Simulation summary

Crystal & Symmetry & Theory & Result & lab value \\
\hline
Sr₂CoPdO₆ & P1̄ & r²SCAN+U & Weiss constant θ -75 K & - \\
BaLaZnNbO₆ & P1 & r²SCAN shifted to the HSE06 gap & direct absorption onset at α = 1 μm⁻¹ 4.92 eV; computed offset of the absorption onset above the band gap 0.07 eV; direct absorption onset at α = 10 μm⁻¹ 5.25 eV; optical absorption coefficient for vertical transitions at a wavelength of 589 nm 0.00 per μm; ideal solar cell efficiency η (thickness L = 0.5 μm, direct absorption) 0.0 % & - \\
BaMgAg4Zn2 & R-3m & r²SCAN & spectral width of the hyperbolic regime 0.00 eV; mean interband ε″ (800–2500 nm) 42 & - \\
K₂PuSnS₄ & P2/m & r²SCAN+rVV10 & electric field gradient V_zz at Sn 0.95 ×10²¹ V/m²; electric field gradient asymmetry η at the tin nucleus 0.94 & - \\
Hf₃Zr₆O & Cmc2₁ & r²SCAN & average QTAIM charge of Hf -0.30 e; average QTAIM charge of Zr 0.40 e; average QTAIM charge of O -1.50 e & - \\
DySCl & P21/c & r²SCAN shifted to the HSE06 gap & index of refraction for 589 nm light polarized perpendicular to the bc-plane 2.12; real part of the refractive index for E ∥ b at 589 nm 2.28; n (E ∥ c, λ = 589 nm) 2.29 & - \\
CN & Pnnm & r²SCAN shifted to the HSE06 gap & RI (long-wavelength limit) 2.16; high-frequency dielectric constant ε_∞ 4.68; refractive index at 589 nm 2.19; Δn (long-wavelength limit) 0.133; birefringence value (Δn) at λ = 589 nm 0.137; Abbe no. 60 & CN (Pbca): refractive index = 1.462 (film, at 670 nm, 100 K, two-laser interferometry) \\
EuCuP₂O₇ & P1̄ & r²SCAN+U & cell volume per atom 12 Å3/atom & - \\
Fr2InGaI6 & Fm-3m & HSE & computed lowest direct bandgap 1.32 eV; computed band gap with SOC 0.43 eV; computed direct gap E_g,dir with spin-orbit coupling included 1.27 eV & - \\
La6GeAs3Cl2 & C2/m & r²SCAN+rVV10 & average QTAIM charge of La 1.54 e; average QTAIM charge of Ge -1.95 e; average QTAIM charge of As -1.80 e; average QTAIM charge of Cl -0.94 e & - \\
Ti₄CuAlC₂ & P6̄m2 & r²SCAN & average QTAIM charge of Ti 1.47 e; average QTAIM charge of Cu -0.96 e; average QTAIM charge of Al -0.83 e; average QTAIM charge of C -2.04 e & - \\
Sr₂IrPtZn₆ & Fm3̄m & r²SCAN & total DOS at the Fermi energy calculated with SOC 0.19 per eV per atom & - \\
Cm₂Cl₅ & C2/c & HSE & computed energy gap 0.5 eV & - \\
MnInTaO₆ & P4₂nm & r²SCAN+U & shear elastic modulus 101 GPa; modulus of elasticity in tension 264 GPa; Poisson coefficient 0.30; mass per unit volume 7.35 g/cm^3; bulk modulus 220 GPa; A^U 1.4 & - \\
MgTi₃Rh₄ & R3̄m & r²SCAN & λ_dip (reflectance) 630 nm; dip reflectivity R_dip 46 % & - \\
TiNb₂AlB₈ & P6/mmm & r²SCAN & Bader volume averaged over Ti sites 8.2 Å3; Bader volume averaged over Nb sites 11.7 Å3; Bader volume averaged over Al sites 4.2 Å3; Bader volume averaged over B sites 8.8 Å3 & - \\
Ba₂Pd₇ZnP₃ & I4̄m2 & r²SCAN & CIELAB lightness L* 74; CIELAB a* (+ red, − green) 2; CIELAB b* (+ yellow, − blue) 1; C*_ab 2 & - \\
Tl6OSe2 & C2/m & r²SCAN+rVV10 shifted to the HSE06 gap & computed offset of the absorption onset above the band gap 0.92 eV; direct absorption onset at α = 10 μm⁻¹ 1.49 eV; optical absorption coefficient for vertical transitions at a wavelength of 589 nm 29 per μm; ideal solar cell efficiency η (thickness L = 0.5 μm, direct absorption) 0.1 % & - \\
TiPd₂Au & P4/mmm & r²SCAN & total DOS at the Fermi energy calculated with SOC 0.53 per eV per atom & - \\
V₃CoRh₂ & Cmmm & r²SCAN & computed energy gap 0.0 eV & - \\
AgCuCd₂F₈ & P1̄ & r²SCAN & computed lowest direct bandgap 1.40 eV & - \\
Hf5ZrCo6 & Immm & r²SCAN & cell volume per atom 16 Å3/atom & - \\
Nb₃Mn₈Zn & Cm & r²SCAN & cell volume per atom 14 Å3/atom & - \\
zinc dichromate & P2₁ & HSE & computed lowest direct bandgap 3.84 eV; computed band gap with SOC 3.73 eV & - \\